[r2SCAN+rVV10] RhSiTe [Pbca]: K0 = 132 GPa
[GGA-PBEsol] ScNi4Sb2 [#136]: K0 = 146 GPa
[r2SCAN+rVV10] Au [#194]: K0 = 167 GPa [experimental value: Au (fcc, Fm-3m): bulk modulus 167 GPa (ultrasonic)]
[r²SCAN] LiVO2(OH)2 [P21]: K0 = 23 GPa